Computed values

wurtzite CdTe [P6₃mc] by SevenNet-l3i5 (machine-learned potential) -> isotropic shear modulus μ (Hill approximation) 11.26 GPa, polycrystalline Young's modulus (Hill) 30.64 GPa, elastic constant C11 51.80 GPa, elastic constant C12 31.23 GPa, elastic constant C13 26.05 GPa, elastic constant C33 60.28 GPa [measured: CdTe (F-43m): shear modulus 14 GPa (polycrystal, 298 K), Young's modulus 38.4 GPa]
In3AlP3As [P3m1], +1.5% uniaxial strain along [0001] by PET-OMat-S (machine-learned potential) -> strain energy 2.003 meV atom⁻¹, uniaxial stress (+ tensile, − compressive) 1.651 GPa
orthorhombic Ca₂ZnO₃ [Immm], ε_biax = +3.6% in the (001) plane, all other strains zero by DFT (PBE) -> theoretical band-gap energy 2.2 eV
orthorhombic SiO₂ [Pccn], biaxial ε∥ = +3%, (100) plane by DFT (PBEsol) -> directionally averaged hole effective mass (harmonic mean) 2.733 m_e, strain energy 14.74 meV atom⁻¹, average in-plane stress (tensile positive) 5.815 GPa
orthorhombic TiMoN₂ [Pmm2] by vdW-DF-cx -> E_form -1.5 eV/atom
Ru4Rh2CoCuAl8 [Cmmm] by WC -> theoretical band-gap energy 0.0 eV
cubic Cr₆CdGe [Pm-3], biaxial ε∥ = +0.8%, (001) plane by MACE-MPA-0 (machine-learned potential) -> strain energy 1.394 meV atom⁻¹, average in-plane stress (tensile positive) 2.095 GPa
CuAu-type NiPt, ferromagnetic order by DFT (PBEsol) -> net magnetic moment μ 0.5 μB/atom [measured: Ni0.5Pt0.5 (alloy, Fm-3m): saturation moment per atom 0.22 μB (average moment per atom)]
orthorhombic In₃GaPAs₃ [Pmm2] by DFT (PBEsol) -> unit-cell parameter a 4.190 Å, unit-cell parameter b 4.194 Å, unit-cell edge length c 11.89 Å, calculated density 5.324 g/cm3, average nearest-neighbor distance 2.545 Å, smallest first-neighbour distance of gallium 2.489 Å
rhombohedral Mn₃Fe₃GaSi [R3m] by LAK -> net magnetic moment μ 1.9 μB/atom
trigonal Ca₂BrI₃ [P3m1], lattice parameters set to Pb₂BrI₃ values by HSE06@PBE -> theoretical band-gap energy 5.0 eV
monoclinic Fe₉CoPt₂ [P2/m], shear strain of +2.4% between the [001] and [010] directions by DFT (PBEsol) -> density of states within about 0.4 eV of the Fermi energy 0.826 states/eV per atom, spin polarization near EF -39.13 %, maximum local spin moment 2.742 μB, strain energy 2.435 meV atom⁻¹, shear stress σs 2.685 GPa
TaNbMo2Co8 [P3m1], +1% uniaxial strain along [1-100] by DFT (r2SCAN) -> density of states within about 0.4 eV of the Fermi energy 1.116 states/eV per atom, spin polarization near EF -27.81 %, maximum local spin moment 1.879 μB
trigonal Ge₂Y₂Te₅ [P-3m1], biaxial ε∥ = -0.75%, (0001) plane by rVV10 -> cell volume per atom 32 Å³/atom
YAu2Tl [Fm-3m], at 1 GPa by DFT (r2SCAN) (remark: without LO-TO splitting) -> highest Γ-point phonon frequency 127 1/cm
trigonal BaSr₂O₃ [P-3m1], P-3m1 chemical order, 17% hetero-pairs by rigid-ion Morse (force field) -> energy per atom referenced to the P-3m1-ordered phase with 33% unlike pairs 1.106 meV atom⁻¹
rhombohedral GaAl₃As₃Bi [R3m] by PET-MAD-S 1.6+D3(BJ) (machine-learned potential) -> lowest ω_opt(Γ) (< 0 if imaginary) 39.33 1/cm
Ga3P2As [P3m1], on the lattice of In3P2As by GFN1-xTB (tight binding) -> B0 28 GPa
hexagonal MgS [P6₃mc], biaxial ε∥ = +1.2%, (0001) plane by DFT-LDA -> unit-cell parameter a 4.020 Å, unit-cell edge length c 12.70 Å, calculated density 2.107 g/cm3, average nearest-neighbor distance 2.431 Å, smallest first-neighbour distance of magnesium 2.427 Å, maximum distance from Mg to its first-shell neighbors 2.440 Å [measured: unstrained MgS (Fm-3m): density 2.68 g/cm³ (pycnometry)]
TiWAlC [P-6m2], P-6m2 order with 33% unlike pairs by DFT (PBE) (remark: doubtful: it includes the strain energy of another functional's geometry) -> energy difference ΔE with respect to the P-3m1 ordered configuration -62.86 meV atom⁻¹
orthorhombic TiSi [Cmmm], uniaxially strained by -3.6% along [001] by DFT (PBEsol) -> unit-cell parameter a 3.656 Å, unit-cell parameter b 4.199 Å, unit-cell edge length c 3.654 Å, calculated density 4.498 g/cm3, average nearest-neighbor distance 2.584 Å, smallest first-neighbour distance of silicon 2.584 Å [measured: unstrained TiSi (orthorhombic, Pnma): density 4.24 g/cm³]
orthorhombic In₂GaP₂As [Imm2], biaxial ε∥ = -0.75%, (001) plane by WC -> strain energy 0.964 meV atom⁻¹, average in-plane stress (tensile positive) -0.736 GPa
orthorhombic BaCa₂Ti₃O₉ [Cmmm], biaxial ε∥ = +1%, (100) plane by rigid-ion Morse (force field) -> strain energy 2.555 meV atom⁻¹, average in-plane stress (tensile positive) 3.410 GPa
orthorhombic Ru₂NiAl₃ [Pmmm], +2.25% [100] uniaxial strain, lateral dimensions fixed by DFT (PBE) -> density of states within about 0.4 eV of the Fermi energy 0.374 states/eV per atom, strain energy 6.224 meV atom⁻¹, uniaxial stress (+ tensile, − compressive) 6.533 GPa
hexagonal Ni₃Sb [P6₃/mmc] by DFT (PBEsol) -> density of states within about 0.2 eV of the Fermi energy 0.777 states/eV per atom
MoTe2, sheet, +0.8% uniaxial strain in its plane, at right angles to a shortest lattice vector by DFT (PBEsol) -> lowest ω_opt(Γ) (< 0 if imaginary) 117.6 1/cm
monoclinic TiV₃O₈ [P2/m], biaxial ε∥ = +1%, (001) plane by rSCAN -> net magnetic moment μ 0.2 μB/atom
MoSe₂, two-dimensional crystal by HSE06@PBE -> theoretical band-gap energy 1.9 eV
InTe, two-dimensional crystal, under an in-plane biaxial strain of +1% by DFT-LDA -> electron affinity (EA) 4.1 eV
Al2NP [P3m1], +2.25% shear strain between [0001] and [1-100] by DFT (r2SCAN) (remark: without LO-TO splitting) -> highest Γ-point phonon frequency 665 1/cm
Ti2WNiSi4 [Pm] by DFT (PBEsol) -> density of states within about 0.2 eV of the Fermi energy 0.475 states/eV per atom
Pb2RuSnO6 [I4/m] by DFT (PBEsol) -> cell volume per atom 13 Å³/atom